First-principles data

CsCl-type PdIn, pressure: 3 GPa
functional: PET-OMAD-S (machine-learned potential)
volume: 17 Å³ per atom

HfSi5N8 (space group I-4), -0.8% axial strain in the [001] direction
functional: PET-MAD-S 1.6 (machine-learned potential)
volume: 10 Å³ per atom

PbTaO3 (space group Pm-3m)
functional: optB88-vdW
volume: 14 Å³ per atom

Cs2SnPbCl6 (space group P4/mmm), ε_biax = +1% in the (001) plane
functional: PET-MAD-S 1.6+D3(BJ) (machine-learned potential)
volume: 36 Å³ per atom

2H beta-gallium(II) selenide, pressure: 1.5 GPa
functional: LDA
volume: 23 Å³ per atom
measured: GaSe (P63/mmc) at ambient pressure: volume = 24.13 Å³/atom (diffraction)

TaNbCo4 (space group F-43m)
functional: PBE
volume: 13 Å³ per atom

Pt7Au (space group Fm-3m)
functional: EAM (force field)
volume: 15 Å³ per atom

scandium thiophosphate (space group I-4)
functional: AM05
volume: 24 Å³ per atom

Cs2O6IBr (space group Cm), -3% biaxial strain in the (001) plane
functional: revPBE+D3(BJ)
volume: 20 Å³ per atom

VO2(B) (space group C2/m)
functional: MACE-MPA-0 (machine-learned potential)
volume: 12 Å³ per atom
measured: volume = 11.42 Å³/atom (diffraction)

In2Ga4P5As (space group Cm), -3.6% axial strain in the [100] direction
functional: PET-OMAD-S+D3(BJ) (machine-learned potential)
volume: 21 Å³ per atom

In3GaSe4 (space group I-42m)
functional: LDA
volume: 25 Å³ per atom

AsF4I (space group P4/nmm)
functional: LDA
remark: doubtful: it relaxed to a cell whose proportions differ from the given one's by over 8%
volume: 18 Å³ per atom

dicopper oxide (space group Pn-3m)
functional: PBEsol
volume: 13 Å³ per atom
measured: volume = 12.97 Å³/atom (diffraction)

TlSe-type InGaSe2, ε_biax = -0.75% in the (110) plane
functional: r²SCAN
volume: 26 Å³ per atom

PbSi3Ge4 (space group P3m1)
functional: GFN1-xTB (tight binding)
volume: 25 Å³ per atom

SnSi3 (space group R3m)
functional: PET-OMAD-S (machine-learned potential)
volume: 23 Å³ per atom

ScMoGa2 (space group Pmm2), ε_biax = +1% in the (001) plane
functional: PET-OMat-S (machine-learned potential)
volume: 18 Å³ per atom

LaAg (space group Pm-3m)
functional: vdW-DF-C09
volume: 26 Å³ per atom
measured: volume = 26.58 Å³/atom (diffraction)

Mg4P2Se (space group P4/mmm)
functional: PET-OMat-S (machine-learned potential)
volume: 22 Å³ per atom

Pb2SnTiO6 (space group P21/c)
functional: MACE-MPA-0 (machine-learned potential)
volume: 13 Å³ per atom

Mo12Pt2AgAl (space group P2/m)
functional: MACE-MPA-0 (machine-learned potential)
volume: 16 Å³ per atom

tetragonal BaO2 (space group I4/mmm)
functional: MACE-MPA-0 (machine-learned potential)
volume: 17 Å³ per atom
measured: volume = 16.33 Å³/atom (diffraction)

GaAl2As3 (space group P3m1)
functional: PBE
volume: 24 Å³ per atom